Simulation summary

Crystal & Symmetry & System & Method & Remark & Result & lab value \\
\hline
triclinic Ag₂B₂SSe₃ & P1, triclinic & - & GW (G₀W₀@PBE) & - & calculated band gap 2.46 eV & - \\
NbSn2S4Se2 & C2/m & - & HSE06+D3(BJ) & doubtful: it includes the strain energy of another functional's geometry & energy of formation -0.65 eV/atom & - \\
tetragonal In₄SbTe₃ & I4/mmm, tetragonal & (100)-oriented surface, 12.3 Å slab & DFT-r2SCAN & - & work function 4.50 eV & - \\
monoclinic GaInSTe & Pm, monoclinic & Vac(S)⁰ defect (next to 1 Ga and 2 In), 32-site supercell & DD-RSH-CAM & - & calculated widest gap near the Fermi level 0.838 eV; calculated gap between filled and empty levels 0.838 eV & - \\
ZnSiO3 & Pnc2 & (010) surface, 14.4 Å film & r2SCAN+D3(BJ)-ATM & - & ionization energy 7.01 eV & - \\
MgLu2TiO6 & R-3 & (11-20) surface, 10.9 Å film & DFT-HSE06 & - & electron affinity 2.06 eV & - \\
tetragonal PdPt₆Mo & P4/mmm, tetragonal & - & HSE12s & - & calculated band gap 0.00 eV & - \\
monoclinic Ge₂SiC & Pm, monoclinic & Vac(C)⁰ defect (site 1 of 3), 24-atom supercell, elemental reference states & DFT-PBEsol & - & defect formation energy -0.35 eV & - \\
tetragonal SnPb₄SSe₄ & I4/m, tetragonal & (100)-oriented surface, 14.3 Å slab & PET-OMat-S (machine-learned potential) & - & surface energy 0.24 J/m2 & - \\
monoclinic RuLi₃O₄ & P2/c, monoclinic & - & DFT-HSE06 & - & lattice constant a 5.100 Å; lattice constant b 5.842 Å; lattice constant c 5.070 Å & - \\
TiO₂-II & - & Ag(Ti) defect, on 1 of 8 sublattice sites & DSH & - & calculated widest gap near the Fermi level 1.884 eV; calculated gap between filled and empty levels 1.723 eV; net spin moment of the cell 1 μB; largest spin moment on one atom 0.371 μB & TiO2 (Pbcn): band gap 3.18 eV (powder, nanostructure, valence-loss EELS and UV-VIS diffuse reflectance) \\
tetragonal PbCs₂Cl₂At₂ & I4/mmm, tetragonal & (100)-oriented surface, 14.1 Å slab & DFT (LDA) & - & calculated smallest direct gap 2.017 eV & - \\